{"compound": "InGa₂Al₃As₆", "space_group": "P3m1", "system": "+0.8% uniaxial strain along [11-20]", "method": "r²SCAN", "hole mass (harmonic mean over directions) [m_e]": 0.265, "energy relative to the unstrained cell [meV/atom]": 0.492, "uniaxial stress, positive in tension [GPa]": 0.866}
{"compound": "AuPbBi", "space_group": "P3m1", "system": "-1% biaxial strain in the (0001) plane", "method": "r²SCAN", "strain normal to the (0001) plane [%]": 1.126}
{"compound": "Ru₂CoCu₅", "space_group": "P3m1", "method": "PET-OMat-S (machine-learned potential)", "remark": "without LO-TO splitting", "top optical phonon [cm-1]": 270}
{"compound": "calcium diiodide", "space_group": "Pnma", "method": "MGGAC", "mean electron mass [m_e]": 0.76}
{"compound": "CsCl-type cobalt monosilicide", "method": "WC", "density of states within about 0.2 eV of the Fermi level [states/eV per atom]": 0.901, "mean Fermi velocity [10⁵ m/s]": 2.487, "spin polarisation near the Fermi level [%]": -54.24, "largest spin moment on one atom [μB]": 0.489}
{"compound": "SrNiO3", "space_group": "P63mc", "system": "-0.75% biaxial strain in the (11-20) plane", "method": "WC", "remark": "doubtful", "mean electron mass [m_e]": 1.51}
{"compound": "ZrV₂SeS₅", "space_group": "Cm", "method": "HSE06", "computed band gap [eV]": 0.00}
{"compound": "Ta₇Pt₆", "space_group": "R3̄m", "method": "r²SCAN", "bulk modulus [GPa]": 266}
{"compound": "InTlF₆", "space_group": "R3̄", "method": "r²SCAN", "remark": "doubtful", "hole mass (harmonic mean over directions) [m_e]": 2.192}
{"compound": "AgBi3S5", "space_group": "C2/m", "system": "+3% biaxial strain in the (100) plane", "method": "r²SCAN", "lattice constant a [Å]": 13.10, "lattice constant b [Å]": 4.158, "lattice constant c [Å]": 17.10, "density [g/cm³]": 6.423, "mean distance to the nearest neighbour [Å]": 2.648, "shortest distance from S to its first shell of neighbours [Å]": 2.549, "experimental value": "AgBi3S5 (C2/m): a = 13.305, b = 4.042, c = 16.417 Å (X-ray diffraction, on the paper's own axes); unstrained AgBi3S5 (pavonite, C2/m): density = 6.8 g/cm³ (calculated from X-ray cell)"}
{"compound": "HfZrTi₂O₈", "space_group": "Pm", "method": "MS2", "mean electron mass [m_e]": 1.37}
{"compound": "CsCoBr₃", "space_group": "P6₃/mmc", "method": "r²SCAN", "density [g/cm³]": 4.535, "mean distance to the nearest neighbour [Å]": 2.843, "lattice constant a [Å]": 7.619, "lattice constant c [Å]": 6.286, "mean distance from the Co site to its 6 nearest neighbours [Å]": 2.601}
{"compound": "BaSr2Cu4", "space_group": "Immm", "system": "on the lattice of BaSr2Ag4", "method": "HISS", "computed band gap [eV]": 0.00}
{"compound": "U₃ReO₁₂", "space_group": "Im3̄m", "system": "+1.5% biaxial strain in the (110) plane", "method": "r²SCAN", "remark": "doubtful: the cells may be in different spin or electronic states, so their differences needn't come from the stated change", "density of states within about 0.4 eV of the Fermi level [states/eV per atom]": 0.256, "spin polarisation near the Fermi level [%]": 68.10, "largest spin moment on one atom [μB]": 0.448, "energy relative to the unstrained cell [meV/atom]": 1.757}
{"compound": "Sc₄RhAu₂Ga", "space_group": "R3̄m", "method": "PBEsol", "volume [Å³/atom]": 18.1}
{"compound": "α-oxygen (O)", "system": "at 1.5 GPa", "method": "rVV10", "computed band gap [eV]": 0.75}
{"compound": "GaBN2", "space_group": "P-4m2", "system": "+1% uniaxial strain along [110]", "method": "vdW-DF2", "remark": "doubtful: the result may have an error that comes from the set-up or the analysis", "mean electron mass [m_e]": 0.49}
{"compound": "Co4Rh", "space_group": "I4/m", "system": "at 4 GPa", "method": "r²SCAN", "net moment [μB/atom]": 1.69}
{"compound": "Ba₂H₃Br", "space_group": "P3̄m1", "method": "r²SCAN", "volume [Å³/atom]": 21.8, "experimental value": "volume = 21.56 Å³/atom (diffraction)"}
{"compound": "Cu₂SiSe₃", "space_group": "P2₁/c", "method": "HSE06", "remark": "doubtful: the k-points may have missed a band edge, or a crossing of bands", "computed band gap [eV]": 1.99}
{"compound": "CrFe₅Al₂", "space_group": "I4/mmm", "method": "PET-OMat-S (machine-learned potential)", "volume [Å³/atom]": 11.4}
{"compound": "C₁₆H₁₁IS", "space_group": "P1", "method": "r²SCAN+D4", "remark": "doubtful", "hole mass (harmonic mean over directions) [m_e]": 6.097}
{"compound": "Sr2CuPd3P4", "space_group": "P-4m2", "method": "PBEsol", "energy of formation [eV/atom]": -0.79}
{"compound": "In₃PAs₂", "space_group": "Imm2", "system": "+0.8% biaxial strain in the (001) plane", "method": "HSE06", "computed band gap [eV]": 0.60, "experimental value": "unstrained In3PAs2 (alloy, F-43m): band gap = 0.7 eV (0 K, transmission edge and photoluminescence)"}